{"formula": "TaAu2", "sg": "Immm", "xc": "DFT-PBEsol", "Allen–Dynes logarithmic average frequency [meV]": 10.9, "λ × mean-squared phonon energy [meV²]": 55}
{"formula": "Li5Pd4", "sg": "No. 164", "xc": "DFT-r2SCAN", "current spin polarization P (majority minus minority) [%]": 0.0}
{"formula": "InGaS2", "sg": "I4/mcm", "xc": "rev-vdW-DF2", "mass per unit volume [g cm⁻³]": 4.48}
{"formula": "Tl2Bi", "sg": "No. 189", "xc": "DFT-r2SCAN", "net spin moment [μB per atom]": 0.00}
{"formula": "tetragonal silver tetraiodomercurate", "xc": "HSE06+D3", "formation enthalpy [eV/atom]": -0.32}
{"formula": "β-tetraphosphorus pentasulfide", "xc": "r²SCAN+rVV10", "mass per unit volume [g cm⁻³]": 2.28, "E_hull (compound itself excluded from the hull) [meV per atom]": 18, "E_coh per atom [eV/atom]": 3.47, "experiment": "density = 2.26 g/cm³ (β, single crystal, X-ray density, X-ray diffraction)"}
{"formula": "Sn2P2Se6", "sg": "R-3", "xc": "r²SCAN+rVV10", "volume per atom [Å^3/atom]": 27.3, "experiment": "Sn2P2Se6 (P21/c): volume = 25.25 Å³/atom (diffraction)"}
{"formula": "KBaPd2Bi2", "sg": "No. 11", "xc": "the learned potential PET-MAD, at its own relaxed structure and not DFT's", "MLIP-relaxed volume [Å^3/atom]": 28.85, "formation energy from a machine learning potential at its own optimized geometries [eV/atom]": -0.568, "formation energy with respect to competing phases, with relaxations and energies from the same ML interatomic potential [meV per atom]": 101}